r²SCAN gives MgPd2As (Pnma) a bulk modulus B0 of 115 GPa.
r²SCAN predicts that CoGaSn (R-3m) has a bulk modulus B0 of 117 GPa.
r²SCAN gives WAs₂O₇ (P1) a bulk modulus B0 of 84 GPa.
As measured, Sr3Ir2O7 (I4/mmm) has a bulk modulus of 157 GPa (298 K, synchrotron powder XRD in diamond anvil cell). r²SCAN predicts that Sr₃Ir₂O₇ (P2/c) has a bulk modulus B0 of 153 GPa.
r²SCAN gives Ta₄FeSiB₂ (I4/mcm) a bulk modulus B0 of 253 GPa.
r²SCAN gives Zn5OS4 (I-4) a bulk modulus B0 of 87 GPa.
r²SCAN predicts that Li₄MgPd₄Ga (Cmmm) has a bulk modulus B0 of 45 GPa.
r²SCAN predicts that MgCdHf₂N₄ (P2/c) has a bulk modulus B0 of 196 GPa.
r²SCAN+U gives GdAg₇Mn₇InF₄₈ (P1) a bulk modulus B0 of 32 GPa.
r²SCAN gives ZnCo2S4 (Fd-3m) a bulk modulus B0 of 117 GPa.
r²SCAN gives MnNi₂CdSb₂ (I4̄2d) a bulk modulus B0 of 102 GPa.
r²SCAN+rVV10 gives HoErReB₆ (Pbam) a bulk modulus B0 of 224 GPa.
GGA-PBEsol gives half-Heusler ScAuSn (F4̄3m) a bulk modulus B0 of 102 GPa.
r²SCAN+rVV10 gives Cs₂SrF₄ (Pbam) a bulk modulus B0 of 31 GPa.
r²SCAN+rVV10 predicts that CuIn₂PSe₂ (I4̄m2) has a bulk modulus B0 of 67 GPa.
r²SCAN predicts that NaGaO₂ (Pna2₁) has a bulk modulus B0 of 82 GPa.
r²SCAN gives Mg3Pd4Sb (Im-3m) a bulk modulus B0 of 116 GPa.
r²SCAN+rVV10 gives ScCr₆Te₈ (P3̄m1) a bulk modulus B0 of 61 GPa.
r²SCAN gives Li2ZnF4 (Fd-3m) a bulk modulus B0 of 75 GPa.
r²SCAN gives Cu₁₇GaP₉ (I4̄m2) a bulk modulus B0 of 126 GPa.
r²SCAN predicts that Na₄IrPt₆Ga₆ (Im3̄m) has a bulk modulus B0 of 117 GPa.
r²SCAN predicts that SrAu₂O₄ (I4₁/a) has a bulk modulus B0 of 109 GPa.
r²SCAN+rVV10 gives Mn₂Sc₂SiO₁₂ (P1̄) a bulk modulus B0 of 16 GPa.
GGA-PBEsol gives WAl12 (Im-3) a bulk modulus B0 of 97 GPa.
r²SCAN predicts that Ba2GaTaO6 (P-3m1) has a bulk modulus B0 of 151 GPa.
r²SCAN+rVV10 gives B₇O₂N₅F₂ (P2₁/m) a bulk modulus B0 of 52 GPa.
r²SCAN predicts that LiAgAl2TiSi3O12 (P21) has a bulk modulus B0 of 82 GPa.
r²SCAN+rVV10 gives PF₅ (P6₃/mmc) a bulk modulus B0 of 15 GPa.
r²SCAN+rVV10 gives Sc₅GeTa₁₈S₃₆ (P312) a bulk modulus B0 of 97 GPa.
r²SCAN predicts that CaSc₇In₈Te₁₆ (C2/m) has a bulk modulus B0 of 36 GPa.
r²SCAN predicts that Tl2ScGaSe4 (P2/m) has a bulk modulus B0 of 35 GPa.
r²SCAN predicts that Co₃ZnSn₂ (P6/mmm) has a bulk modulus B0 of 111 GPa.